HSE06+D3 gives C4H4Cl2 [P-1, no. 2] (external pressure of 3 GPa) a mean atomic volume of 11.3 Å³ per atom.
DFT-LDA predicts that Sn2Te3 [R-3m] (+1.5% biaxial strain in the (0001) plane) has a mean atomic volume of 30.6 Å³ per atom.
r²SCAN+rVV10 predicts that Al2Te5 [Cmc21, no. 36] has a mean atomic volume of 33.0 Å³ per atom.
DFT (PBEsol) gives Na2SiSe3 [Cmc21, no. 36] a mean atomic volume of 27.5 Å³ per atom.
DFT (PBEsol) predicts that SnCdCu2S4 [Fmm2, no. 42] has a mean atomic volume of 20.7 Å³ per atom.
Experimentally, Li2NiO2 (Immm) has a volume of 9.39 Å³/atom (diffraction). SOGGA gives Li2NiO2 [P-3m1] (spins parallel) a mean atomic volume of 8.2 Å³ per atom.
PET-OMat-S (machine-learned potential) predicts that Ga2Au2HfMg2 [R-3m, no. 166] has a mean atomic volume of 19.0 Å³ per atom.
DFT (PBEsol) predicts that CdLaCsSe3 [Cmcm, no. 63] has a mean atomic volume of 33.0 Å³ per atom.
r²SCAN+D3(BJ) gives hexagonal close-packed Ar a mean atomic volume of 37.1 Å³ per atom.
PET-OMat-S (machine-learned potential) predicts that VNbZnO6 [Cm, no. 8] (under uniaxial strain of -2% in the [100] direction) has a mean atomic volume of 12.2 Å³ per atom.
r²SCAN+rVV10 gives Nb2MoSe4Te2 [P3m1] a mean atomic volume of 24.2 Å³ per atom.
Stillinger-Weber (force field) predicts that ordered Hg0.75Cd0.25S [Amm2, no. 38] has a mean atomic volume of 25.1 Å³ per atom.